First-principles data

Calculations on Ba2Sr2Ga12AlIn3 (I4mm, tetragonal) with GGA-PBEsol yield a V/N of 23.0 A^3/atom.
With GGA-PBEsol, we obtain for Cs2TeCl4Br2 (I4/mmm, tetragonal) a V/N of 33.1 A^3/atom.
With GGA-PBEsol, we obtain for NaNiO2 (Pmmn) a V/N of 9.8 A^3/atom. Measurements on NaNiO2 (C2/m) find a volume of 9.98 Å³/atom (diffraction).
With PET-OMat-S (machine-learned potential), we obtain for Ti4CoZn3 (P4/mmm) a V/N of 15.0 A^3/atom.
With HSE06 hybrid DFT, we obtain for Cr2MoCo5 (Cmmm, orthorhombic) a V/N of 10.8 A^3/atom.
With PET-MAD-S 1.6+D3(BJ) (machine-learned potential), we obtain for Na3YCl6 (R-3, rhombohedral) a V/N of 25.8 A^3/atom. Experiment gives Na3YCl6 (P21/c) a volume of 25.23 Å³/atom (293 K, diffraction).
With PET-OMat-S (machine-learned potential), we obtain for Zr3VCo2 (Fmm2, orthorhombic) a V/N of 16.9 A^3/atom.
With GGA-PBEsol, we obtain for Sc2Pd3Sn2 (R3m) a V/N of 18.7 A^3/atom.
Calculations on BaPd2Cd (Pmmn, orthorhombic) with PET-OMat-S (machine-learned potential) yield a V/N of 26.5 A^3/atom.
Calculations on Al10As8BiP (P-4, tetragonal) with PET-OMat-S+D3(BJ) (machine-learned potential) yield a V/N of 23.3 A^3/atom.
With PET-OMat-S (machine-learned potential), we obtain for SnGe3S2Te2 (Cm, monoclinic) a V/N of 26.2 A^3/atom.
Calculations on LaRhPdSi2 (I-4m2, tetragonal) with SevenNet-l3i5 (machine-learned potential) yield a V/N of 18.1 A^3/atom.
With GGA-PBEsol, we obtain for In3Ga2AsSb4 (Imm2, orthorhombic) a V/N of 30.8 A^3/atom.
With r2SCAN meta-GGA, we obtain for CaMg5Se6 (P31m, trigonal) a V/N of 27.5 A^3/atom.
With r2SCAN meta-GGA, we obtain for ScCuS2 (P3m1) a V/N of 18.1 A^3/atom. When it is measured, the volume is 18.40 Å³/atom (diffraction).
With HSE06 hybrid DFT, we obtain for CsHSe (P21/m, monoclinic) a V/N of 35.2 A^3/atom.